Simulation summary

Zr6CN5 [C2/m, no. 12], -2% [010] uniaxial strain; r2SCAN; unit-cell parameter a: 5.667 Å; lattice constant b: 9.584 Å; c: 5.673 Å; theoretical density: 7.186 g/cm3; mean nearest-neighbour distance: 2.278 Å; minimum first-shell coordination distance d_min of Zr: 2.270 Å
NbInF3 [Pm-3m]; r2SCAN; unit-cell parameter a: 4.293 Å; theoretical density: 5.554 g/cm3; mean nearest-neighbour distance: 2.325 Å
carbon dioxide [P4_2/mnm, no. 136], pressurized to 4 GPa; HSE06+D3; unit-cell parameter a: 3.975 Å; c: 4.489 Å; theoretical density: 2.061 g/cm3; mean nearest-neighbour distance: 1.160 Å; minimum first-shell coordination distance d_min of C: 1.160 Å; longest center-to-vertex distance in the C coordination polyhedron: 1.160 Å; vs experiment: CO2 (solid, Pa-3) at ambient pressure: density = 1530 kg/m³ (194 K)
Sn3CGe2 [Imm2, no. 44], pressurized to 6 GPa; r2SCAN; unit-cell parameter a: 3.953 Å; lattice constant b: 11.99 Å; c: 5.635 Å; theoretical density: 6.383 g/cm3; mean nearest-neighbour distance: 2.311 Å; average Sn-site bond length (first coordination sphere): 2.218 Å
ordered Mg0.75Zn0.25S0.75Te0.25 [Pm, no. 6]; r2SCAN; unit-cell parameter a: 6.607 Å; lattice constant b: 4.122 Å; c: 7.086 Å; theoretical density: 3.116 g/cm3; mean nearest-neighbour distance: 2.431 Å; conventional-cell β: 90.49 deg
C6Br4O6Ru2 [C2/m], at 2 GPa; HSE06+D3; unit-cell parameter a: 10.29 Å; lattice constant b: 7.186 Å; c: 9.099 Å; theoretical density: 3.565 g/cm3; mean nearest-neighbour distance: 1.532 Å; minimum first-shell coordination distance d_min of Br: 2.538 Å
La2Pd3PtAgGa3 [Cm, no. 8]; PBEsol; unit-cell parameter a: 8.175 Å; lattice constant b: 8.236 Å; c: 12.14 Å; theoretical density: 9.575 g/cm3; mean nearest-neighbour distance: 2.657 Å; conventional-cell β: 109.7 deg
V3W2Al [P4/mmm, no. 123]; r2SCAN; unit-cell parameter a: 3.124 Å; c: 8.861 Å; theoretical density: 10.52 g/cm3; mean nearest-neighbour distance: 2.633 Å
LaFe4Al8 [I4/mmm, no. 139], pressurized to 5 GPa; r2SCAN; unit-cell parameter a: 8.759 Å; c: 4.944 Å; theoretical density: 5.062 g/cm3; mean nearest-neighbour distance: 2.585 Å; average distance from the La site to its 20 nearest neighbors: 3.210 Å; vs experiment: LaFe4Al8 (tetragonal, I4/mmm) at ambient pressure: a = 8.9 Å
GeBiSbTe4 [Cm], -1.2% biaxial strain in the (100) plane; r2SCAN+rVV10; unit-cell parameter a: 29.18 Å; lattice constant b: 4.213 Å; c: 7.310 Å; theoretical density: 6.778 g/cm3; mean nearest-neighbour distance: 2.967 Å; minimum first-shell coordination distance d_min of Sb: 2.958 Å
C7H6FN3O4S2 [P1, no. 1]; HSE06+D3; unit-cell parameter a: 4.862 Å; lattice constant b: 6.184 Å; c: 8.885 Å; theoretical density: 1.822 g/cm3; mean nearest-neighbour distance: 1.227 Å; minimum first-shell coordination distance d_min of N: 1.015 Å
HFeOSe [Pm, no. 6]; r2SCAN; unit-cell parameter a: 5.914 Å; c: 6.067 Å; theoretical density: 4.540 g/cm3; mean nearest-neighbour distance: 1.620 Å; conventional-cell β: 96.17 deg; minimum first-shell coordination distance d_min of Fe: 1.816 Å
C18H10Cl2 [P-1, no. 2], pressurized to 3 GPa; HSE06+D3; unit-cell parameter a: 3.555 Å; lattice constant b: 8.239 Å; c: 18.95 Å; theoretical density: 1.798 g/cm3; mean nearest-neighbour distance: 1.204 Å; minimum first-shell coordination distance d_min of Cl: 1.707 Å; vs experiment: C18H10Cl2 (P-1): a = 3.861, b = 8.664, c = 19.686 Å (single crystal, 293 K, single-crystal X-ray diffraction, on the paper's own axes)
SiC2N4 [Pn-3m, no. 224], ε_biax = +1.2% in the (111) plane; HSE06; unit-cell parameter a: 6.627 Å; theoretical density: 1.235 g/cm3; mean nearest-neighbour distance: 1.267 Å; minimum first-shell coordination distance d_min of C: 1.199 Å; longest center-to-vertex distance in the C coordination polyhedron: 1.199 Å; out-of-plane strain ε_⊥ for the (111) orientation: -2.829 %
La2SeH4 [R-3m, no. 166]; PBEsol; unit-cell parameter a: 4.005 Å; c: 22.28 Å; theoretical density: 5.807 g/cm3; mean nearest-neighbour distance: 2.447 Å; vs experiment: a = 4.054, c = 22.609 Å (powder, 310 K, in situ neutron diffraction)
ordered AgSn0.5Si0.5Te2 [Fmm2, no. 42]; PBEsol; unit-cell parameter a: 8.511 Å; lattice constant b: 10.05 Å; c: 11.50 Å; theoretical density: 5.889 g/cm3; mean nearest-neighbour distance: 2.641 Å
ordered In0.4Ga0.6P [Cm, no. 8], +1.2% [010] uniaxial strain; HSE06; unit-cell parameter a: 13.17 Å; lattice constant b: 4.022 Å; c: 9.753 Å; theoretical density: 4.385 g/cm3; mean nearest-neighbour distance: 2.404 Å; minimum first-shell coordination distance d_min of P: 2.359 Å
MgNiO2 [Pmmm, no. 47]; HSE06; unit-cell parameter a: 2.958 Å; lattice constant b: 2.960 Å; c: 4.176 Å; theoretical density: 5.223 g/cm3; mean nearest-neighbour distance: 2.088 Å
copper(II) molybdate [Cmcm, no. 63], +1.6% [100] uniaxial strain; HSE06; unit-cell parameter a: 5.722 Å; lattice constant b: 9.328 Å; c: 5.923 Å; theoretical density: 4.696 g/cm3; mean nearest-neighbour distance: 1.798 Å; minimum first-shell coordination distance d_min of O: 1.696 Å
Sc2PSe [Pmmn, no. 59], ε_biax = -0.75% in the (001) plane; r2SCAN; unit-cell parameter a: 3.769 Å; lattice constant b: 5.325 Å; c: 7.740 Å; theoretical density: 4.273 g/cm3; mean nearest-neighbour distance: 2.604 Å; minimum first-shell coordination distance d_min of P: 2.567 Å
NbSn2Se2S4 [C2/m, no. 12], ε_biax = -1.5% in the (001) plane; r2SCAN+D3(BJ); unit-cell parameter a: 13.41 Å; lattice constant b: 3.543 Å; c: 8.905 Å; theoretical density: 4.969 g/cm3; mean nearest-neighbour distance: 2.532 Å; minimum first-shell coordination distance d_min of S: 2.497 Å
V5Ru3 [P4/mmm, no. 123]; r2SCAN; unit-cell parameter a: 2.964 Å; c: 12.05 Å; theoretical density: 8.752 g/cm3; mean nearest-neighbour distance: 2.571 Å; minimum first-shell coordination distance d_min of Ru: 2.589 Å; longest center-to-vertex distance in the Ru coordination polyhedron: 2.593 Å
SnSe [I4/m], +1.6% biaxial strain in the (001) plane; HSE06; unit-cell parameter a: 12.05 Å; c: 3.910 Å; theoretical density: 4.624 g/cm3; mean nearest-neighbour distance: 2.703 Å; minimum first-shell coordination distance d_min of Se: 2.703 Å; longest center-to-vertex distance in the Se coordination polyhedron: 3.320 Å; vs experiment: unstrained SnSe (Pnma): density = 6.179 g/cm³
HfV2Ta6C6 [Immm, no. 71]; r2SCAN; unit-cell parameter a: 4.433 Å; lattice constant b: 9.162 Å; c: 9.303 Å; theoretical density: 12.64 g/cm3; mean nearest-neighbour distance: 2.108 Å
ordered Ga0.4Al0.6As0.2Sb0.8 [Cm, no. 8], -1% [010] uniaxial strain; HSE06; unit-cell parameter a: 22.30 Å; lattice constant b: 4.249 Å; c: 6.083 Å; theoretical density: 4.684 g/cm3; mean nearest-neighbour distance: 2.581 Å; minimum first-shell coordination distance d_min of Sb: 2.635 Å
Ga4Al3P4As3 [Imm2, no. 44]; r2SCAN; unit-cell parameter a: 3.930 Å; lattice constant b: 3.930 Å; c: 38.80 Å; theoretical density: 3.926 g/cm3; mean nearest-neighbour distance: 2.397 Å
Rh8Ni [I4/mmm], at 4 GPa; r2SCAN; unit-cell parameter a: 7.973 Å; c: 3.758 Å; theoretical density: 12.26 g/cm3; mean nearest-neighbour distance: 2.647 Å; average distance from the Ni site to its 12 nearest neighbors: 2.650 Å
AgTeS2 [Pmn21], -1% biaxial strain in the (010) plane; r2SCAN; unit-cell parameter a: 3.616 Å; lattice constant b: 7.520 Å; c: 7.224 Å; theoretical density: 5.065 g/cm3; mean nearest-neighbour distance: 2.370 Å; minimum first-shell coordination distance d_min of Te: 2.317 Å
Sr2Cu2O5 [Pbam, no. 55], -2% [001] uniaxial strain; r2SCAN; unit-cell parameter a: 5.513 Å; lattice constant b: 10.98 Å; c: 3.629 Å; theoretical density: 5.781 g/cm3; mean nearest-neighbour distance: 2.018 Å; minimum first-shell coordination distance d_min of O: 1.847 Å; vs experiment: Sr2Cu2O5 (Pbam): a = 5.424, b = 10.837, c = 3.731 Å (powder X-ray diffraction, on the paper's own axes)
LiNi5 [R32, no. 155], FM; PBEsol; unit-cell parameter a: 4.247 Å; c: 11.96 Å; theoretical density: 8.010 g/cm3; mean nearest-neighbour distance: 2.431 Å
RbKCdO2 [I4mm, no. 107], ε_biax = +3% in the (001) plane; HSE06; unit-cell parameter a: 4.169 Å; c: 14.19 Å; theoretical density: 3.622 g/cm3; mean nearest-neighbour distance: 2.258 Å; minimum first-shell coordination distance d_min of O: 1.966 Å; longest center-to-vertex distance in the O coordination polyhedron: 1.967 Å
Pb2SnSTe2 [I4/mmm, no. 139]; HSE06; unit-cell parameter a: 4.484 Å; c: 18.82 Å; theoretical density: 7.199 g/cm3; mean nearest-neighbour distance: 3.032 Å; minimum first-shell coordination distance d_min of Pb: 2.921 Å; longest center-to-vertex distance in the Pb coordination polyhedron: 3.346 Å